WReS4 [P-6m2] (at 6 GPa) was studied in optB88-vdW, where its volume per atom equals 17 Å³ per atom.
Al4P3Sb [R3m] was studied in GFN1-xTB (tight binding), where its volume per atom equals 22 Å³ per atom.
AlCl3 [C2/m] was studied in PBEsol+D3, where its volume per atom equals 21 Å³ per atom. When AlCl3 (C2/m) is measured, the volume is 22.09 Å³/atom (diffraction).
titanium trichloride [P-31m] was studied in DFT (LDA), where its volume per atom equals 21 Å³ per atom. Experimentally, TiCl3 (R-3) has a volume of 24.04 Å³/atom (diffraction).
Cd₅S₃SeTe [Imm2] (external pressure of 6 GPa) was studied in DFT (PBE), where its volume per atom equals 26 Å³ per atom.
SrPbZrTiO₆ [Pmm2] (+3% [001] uniaxial strain) was studied in DFT (PBE), where its volume per atom equals 14 Å³ per atom.
CuTiO₂ [R-3m] was studied in SevenNet-l3i5 (machine-learned potential), where its volume per atom equals 12 Å³ per atom.
Within PET-MAD-S 1.6+D3(BJ) (machine-learned potential), CuPt-ordered In₂PAs [R3m] (-0.5% [0001] uniaxial strain) is found to have a volume per atom of 27 Å³ per atom.
Within rev-vdW-DF2, Mo4STe7 [P3m1] (-1.2% biaxial strain in the (0001) plane) is found to have a volume per atom of 24 Å³ per atom.
Within PET-OMat-S (machine-learned potential), SbFeO3 [R3c] is found to have a volume per atom of 14 Å³ per atom.
Fe2CoPt [Cmmm] was studied in DFT (PBE), where its volume per atom equals 13 Å³ per atom.
MoGeSi [I4mm] was studied in DFT (PBEsol), where its volume per atom equals 14 Å³ per atom.